We ran HSE06+D3(BJ) on C10H4Br2N4S4 [P2_1/c] (under an applied pressure of 3 GPa) and found that its theoretical Eg is 1.91 eV. We ran DD-RSH-CAM on hexagonal WO3 [P6/mmm] (+1% biaxial strain in the (11-20) plane) and found that its theoretical Eg is 1.89 eV. As measured, WO3 (hexagonal, P6/mmm) has a band gap of 2.74 eV (nanostructure, UV-vis diffuse reflectance). When Au3Bi3Te5Se [Cm] (on the lattice of In3Bi3Te5Se) is calculated with HISS, the theoretical Eg is 1.30 eV. We ran r2SCAN+rVV10 on Mn1 Pd4 Ti3 [P4/mmm] ((001) in-plane biaxial strain of -2.4%, no out-of-plane cell relaxation) and found that its theoretical Eg is 0.00 eV. When Ag1 F6 Li3 [R3] is calculated with HSE06 (remark: doubtful: a missing or small moment may come from starting with too little spin, or none), the theoretical Eg is 0.00 eV. We ran HSE06 on famatinite-type In0.75Ga0.25As (-3% [001] uniaxial strain) and found that its theoretical Eg is 0.50 eV. When unstrained In0.75Ga0.25As (alloy, F-43m) is measured, the band gap is 0.57 eV (13 K, photoluminescence). We ran EV93 on Hf1 Se1 Sn1 Te3 [Pm] and found that its theoretical Eg is 0.00 eV. When GaNBr [C2/m] is calculated with r2SCAN0, the theoretical Eg is 4.19 eV.